At the DFT-PBE level, Ti₃W₂Ga₃H (titanium tungsten gallium hydride) (P6₃/mcm) shows a net magnetic moment μ of 0.00 μB per atom.

According to r2SCAN+rVV10, ordered In₀.₅Ga₀.₅Cl₂ (Pnna) has a formation energy per atom of -1.31 eV per atom.

At the DFT-r2SCAN level, Ta₂CAs (P6₃/mmc) shows a formation energy per atom of -0.67 eV per atom.

According to r2SCAN+rVV10, K₃NbWO₇ (potassium niobium tungsten oxide) (P2₁/m) has a net magnetic moment μ of 0.00 μB per atom.

At the DFT-r2SCAN level, tetragonal diplatinum silicide shows a formation energy per atom of -0.77 eV per atom. Experiment gives it a formation enthalpy of -190 kJ/mol (298.15 K, calorimetry).

According to DFT-r2SCAN, the V-Pt compound V₇Pt (Im3̄m) has a mean atomic volume of 13.3 Å³/atom.

At the DFT-r2SCAN level, MoReO₆ (molybdenum rhenium oxide) (Fm3̄m) shows a net magnetic moment μ of 0.00 μB per atom.

According to r2SCAN, from the optical spectrum, LiY₂Ti₂O₅S₂ (Immm) has a ħω_p (Drude) of 1.95 eV.

At the DFT-PBEsol level, TiNbCCl₂ (P3m1) shows a mass density of 4.51 g/cm^3 and a D(E_F) of 0.25 per eV per atom.

At the r2SCAN+rVV10 level, NaAgTe6 (Pm-3m) shows a net magnetic moment μ of 0.00 μB per atom.

At the DFT-r2SCAN level, BiReO₄ (bismuth rhenium oxide) (Cmcm) shows a formation energy per atom of -1.58 eV per atom.

According to DFT-r2SCAN, the Ti-Mn-Co-Pd compound TiMnCoPd (F4̄3m) has a maximum local magnetic moment of 3.93 Bohr magnetons, a magnetisation μ_0M of 1.20 T, an abs((N_↑ − N_↓)/(N_↑ + N_↓)) at E_F of 21 % and a FM stabilisation energy against the most favourable competing order of 72 meV per magnetic atom.